Simulation summary

Within TPSSh, LiLa2FeO6 [#148] (remark: not the ground state) is found to have a calculated widest DOS gap near the Fermi level E_F of 1.637 eV, a calculated energy gap between occupied and unoccupied states of 1.637 eV and a maximum site-projected spin moment of 2.506 μ_B. Within r2SCAN meta-GGA, N_i⁰ in Y6Sb5Se [#12] (36-atom cell) is found to have a maximum atomic displacement in the host lattice of 0.492 Å. Ti4TaAl5 [#123] was studied in SevenNet-l3i5 (machine-learned potential), where its wavenumber of the lowest-lying optical phonon at the Brillouin zone centre (negative if imaginary) equals 48.11 cm⁻¹. Zn_Ga in GaBPAs [#160] (under -1.2% of biaxial strain in the (0001) plane (on the ordered crystal's own axes), 1 in 7) was studied in HSE06 hybrid DFT, where its calculated widest DOS gap near the Fermi level E_F equals 1.030 eV and its calculated energy gap between occupied and unoccupied states equals 0.000 eV. In_Cu⁰ in InCuHfSe3 [#63] (36-atom cell) was studied in HSE06 hybrid DFT, where its calculated widest DOS gap near the Fermi level E_F equals 1.229 eV and its calculated energy gap between occupied and unoccupied states equals 0.000 eV. Within HSE06 hybrid DFT, a thin (101)-oriented layer of TiHg (about 14 Å thick, with Cd for the outermost Hg) is found to have a calculated band gap of 0.00 eV. Na3InSb2 [#14] was studied in SevenNet-l3i5 (machine-learned potential), where its ΔE_f equals -0.40 eV atom⁻¹. Within r2SCAN+D3(BJ), a 2D sheet of BiSF [#156] (3 layers) is found to have a cleavage energy of 0.62 J/m2. A neutral Se interstitial in K2PbHfSe4 [P2/m] (32-atom cell, from the pure elements) was studied in vdW-DF3-opt1 (remark: doubtful: it includes the strain energy of another functional's geometry), where its formation enthalpy equals 0.55 eV. Within PET-OMat-S (machine-learned potential), Sc4Ag2CuAl [#166] (remark: without LO-TO splitting) is found to have a maximum zone-center phonon frequency (no LO-TO splitting) of 273 cm⁻¹. Within r2SCAN+SOC, Tl substituting for Al in Zr3In2Al [P4/mmm] (1 in 4) is found to have a mean density of states in a window of roughly ±0.4 eV centred on E_F of 0.607 states/eV per atom. tin sesquiselenide (Sn2Se3) [#9] was studied in HSE06 hybrid DFT, where its calculated widest DOS gap near the Fermi level E_F equals 1.355 eV and its calculated energy gap between occupied and unoccupied states equals 1.355 eV. Within r2SCAN meta-GGA, Sb substituting for Te in Cu2CdSiS2Te2 [C2] (1 in 8) is found to have a substitution energy of 1.12 eV. Lu2Si2O7 [C2/m] was studied in HSE06 hybrid DFT, where its lattice parameter a equals 6.763 Å, its lattice constant b equals 8.872 Å and its c lattice constant equals 4.732 Å. In the lab, it shows a = 6.762, b = 8.835, c = 4.711 Å (293 K, X-ray diffraction, on the paper's own axes). Within PET-OMat-S (machine-learned potential), RhPt8Al2 [#12] is found to have a wavenumber of the lowest-lying optical phonon at the Brillouin zone centre (negative if imaginary) of 63.42 cm⁻¹. Within DFT (PBEsol), Re_Ta in wolframite-type scandium orthotantalate (1 in 4) is found to have a total spin moment per cell of 2 μ_B. The (100) surface of CaHf2Ir2 [I4/mmm] (6.6 Å film) was studied in optB86b-vdW, where its calculated band gap equals 0.00 eV. Within HSE06 hybrid DFT, Cu_Pt⁰ (next to 4 Cu and 8 Pt) in Pt3Cu2 [#83] (30-atom cell) is found to have a mean density of states in a window of roughly ±0.4 eV centred on E_F of 0.543 states/eV per atom. Within DFT (PBEsol), the (110) surface of Ta3W2Ru [#123] (6.8 Å film) is found to have a mean density of states in a window of roughly ±0.2 eV centred on E_F of 1.065 states/eV per atom. Sr2RhAuC [#123] was studied in HISS+SOC, where its mean density of states in a window of roughly ±0.4 eV centred on E_F equals 0.274 states/eV per atom. Within r2SCAN meta-GGA, the (11-20) surface of Y3PtZn2 [#164] (9.8 Å film) is found to have a surface formation energy of 1.10 J/m2. HgPb3Te4 [#221] was studied in DFT (PBEsol), where its compression modulus equals 46 GPa. A sheet of TaSn3S6Se2 [Pm] (1 layer) was studied in DFT-LDA, where its mean density of states in a window of roughly ±0.2 eV centred on E_F equals 0.146 states/eV per atom. Within DFT (PBEsol), the (110) surface of ordered HgSe0.5Te0.5 [#122] (6.7 Å film) is found to have an electron affinity (EA) of 4.36 eV. Within PET-MAD-S 1.6 (machine-learned potential), Zr_Ca in ordered Ba0.5Ca0.5Au [#123] (1 in 8) is found to have a substitution energy of 0.81 eV. Within HSE06 hybrid DFT, Ca2Zn2Bi3 [#2] is found to have a mean density of states in a window of roughly ±0.4 eV centred on E_F of 0.065 states/eV per atom. Within HSE06 hybrid DFT, BaLa2O4 [Cmcm] is found to have a calculated widest DOS gap near the Fermi level E_F of 4.001 eV and a calculated energy gap between occupied and unoccupied states of 4.001 eV. MgCuP [#186] was studied in HSE06 hybrid DFT, where its calculated band gap equals 1.01 eV. Within r2SCAN meta-GGA, Sc_i⁰ in Sc2TiGa9 [#123] (24-atom cell) is found to have a mean density of states in a window of roughly ±0.4 eV centred on E_F of 0.382 states/eV per atom. Se_I (next to 2 Ca and 1 Sr) in a sheet of Sr2CaI6 (1 in 18) was studied in HSE06 hybrid DFT, where its valence band maximum below the vacuum level equals 7.03 eV. Within HSE06 hybrid DFT, Ru_Rh⁰ (next to 2 Pt, 6 Rh and 4 Ru) in Ru5Rh4Pt [#6] (40-atom cell, from the pure elements) (remark: doubtful: it includes the strain energy of another functional's geometry) is found to have a formation enthalpy of -0.02 eV. The (001) surface of Au3Cu2 [C2/m] (13.4 Å film) was studied in PET-MAD-S 1.6 (machine-learned potential), where its surface formation energy equals 1.17 J/m2. Experiment gives Cu0.4Au0.6 (alloy) a mean surface energy of 0.91 J/m² (1123 K).